Simulation summary

## Ir1 Zn5 Zr1 (P4/mmm)
HSE06 results
remark: doubtful: it includes the strain energy of another functional's geometry
E_f: -0.3 eV per atom

## Ba4Ga3Si (Pmm2)
r2SCAN results
E_f: -0.5 eV per atom

## Cu1 La1 Se2 (P63/mmc)
AM05 results
E_f: -1.1 eV per atom

## Ge6 H12 N3 O1 P1 (R3m)
rVV10 results
E_f: 0.0 eV per atom

## Rb3AlF6 (I4/m)
rMS-RPBEl results
remark: doubtful: it includes the strain energy of another functional's geometry
E_f: -3.0 eV per atom

## C2H9N4O4As (Cc)
r2SCAN+D3(BJ) results
E_f: -0.6 eV per atom

## La1 Ni1 Sn1 (P63/mmc)
r2SCAN results
remark: doubtful: it relaxed to a cell whose proportions differ from the given one's by over 8%
E_f: -0.6 eV per atom

## MgZn3S4 (R3m)
vdW-DF-cx results
remark: doubtful: it includes the strain energy of another functional's geometry
E_f: -1.0 eV per atom

## 51R-SiC (R3m)
SevenNet-l3i5 (machine-learned potential) results
E_f: -0.3 eV per atom
experiment: SiC (β, cubic, F-43m): formation enthalpy -65.3 kJ/mol (298 K)

## Al2 Co7 (P-3m1), magnetic ordering: ferromagnetic
RPA@PBEsol results
remark: doubtful: it includes the strain energy of another functional's geometry
E_f: -0.1 eV per atom

## Ag2 O2 Pt1 Se2 Sr2 (I4/mmm)
r2SCAN results
E_f: -1.3 eV per atom

## Cs3 O4 Sb1 (Imm2)
SevenNet-l3i5+D3(BJ) (machine-learned potential) results
E_f: -1.6 eV per atom

## Mn2CuNiSe4 (P-42m)
PBEsol results
E_f: -0.2 eV per atom

## Al2 As2 N1 Sb1 (Imm2)
GAM results
E_f: 0.4 eV per atom

## Pt1 S4 Te4 Ti3 (P2/m)
r2SCAN+rVV10 results
E_f: -0.9 eV per atom

## Co1 Ni3 S2 Se2 (Cmm2)
PBEsol results
E_f: -0.4 eV per atom

## Pt1 S3 Sn1 Te1 (P3m1)
rev-vdW-DF2 results
E_f: -0.3 eV per atom

## Sn1 Te2 (Fd-3m)
PBEsol results
E_f: -0.1 eV per atom

## Co2 Hf2 In1 Ir2 Si1 (P-4m2)
PBEsol results
E_f: -0.5 eV per atom

## Ag1 Br5 Mg2 (Cmcm)
r2SCAN results
E_f: -1.4 eV per atom

## Nb2 S2 Se8 Sn3 (P3m1)
HSE06 results
remark: doubtful: it includes the strain energy of another functional's geometry
E_f: -0.6 eV per atom

## Co1 Ga3 (P42/mnm)
PBEsol results
E_f: -0.3 eV per atom
experiment: formation enthalpy -118 kJ/mol (give or take 0.023, by high-temperature direct synthesis calorimetry)

## Sc2MnAg (P4/mmm)
SevenNet-0 (machine-learned potential) results
E_f: -0.2 eV per atom

## Al2 Ga1 Ge1 La2 (P-6m2)
PBEsol results
E_f: -0.7 eV per atom

## Ge3 Ni1 Pt2 (R3m)
HSE06 results
E_f: -0.3 eV per atom

## Ag1 Hf1 Zr1 (P4/nmm)
SCAN results
remark: doubtful: it includes the strain energy of another functional's geometry
E_f: -0.1 eV per atom

## Ge1 N4 Si1 Zr1 (Imma)
PBEsol results
E_f: -0.7 eV per atom

## Cs1 Nb1 Te4 Tl2 (I-42m)
HSE06 results
E_f: -0.6 eV per atom

## ordered Hg0.25Zn0.75S0.75Te0.25 (P3m1)
SCAN results
remark: doubtful: it includes the strain energy of another functional's geometry
E_f: -0.6 eV per atom

## Al4 Nb1 Ru5 (P4/mmm)
TM results
remark: doubtful: it includes the strain energy of another functional's geometry
E_f: -0.6 eV per atom

## Al5 Pd1 Y1 (P4/mmm)
r2SCAN results
E_f: -0.6 eV per atom

## C3H9ClPb (P21/m)
r2SCAN+D3(BJ) results
E_f: -0.2 eV per atom